Computed values

| formula | symmetry | case | theory | atomic volume [Å3/atom] | lab value |
|---|---|---|---|---|---|
| SnPbCl4 | R-3m | -1.2% biaxial strain in the (11-20) plane | MACE-MPA-0 (machine-learned potential) | 28.5 | - |
| Sn2GeTe3 | P-3m1 | +2% biaxial strain in the (0001) plane | PBEsol | 29.7 | - |
| Hf2WNbO8 | Pm | - | MACE-MPA-0 (machine-learned potential) | 12.7 | - |
| Ti2LaKO6 | Amm2 | -1% uniaxial strain along [100] | PBEsol | 11.8 | - |
| Zr2SiPb | Pmn21 | -1% uniaxial strain along [010] | MACE-MPA-0 (machine-learned potential) | 21.3 | - |
| ordered Si1.5Sn0.5C | P3m1 | - | PET-OMat-S (machine-learned potential) | 15.9 | - |
| alpha-WB | I41/amd | -0.8% biaxial strain in the (001) plane | r2SCAN | 10.3 | unstrained WB (I41/amd): volume = 10.27 Å³/atom (diffraction) |
| AlYO3 | R32 | - | r2SCAN | 11.4 | AlYO3 (P63/mmc): volume = 12.34 Å³/atom (diffraction) |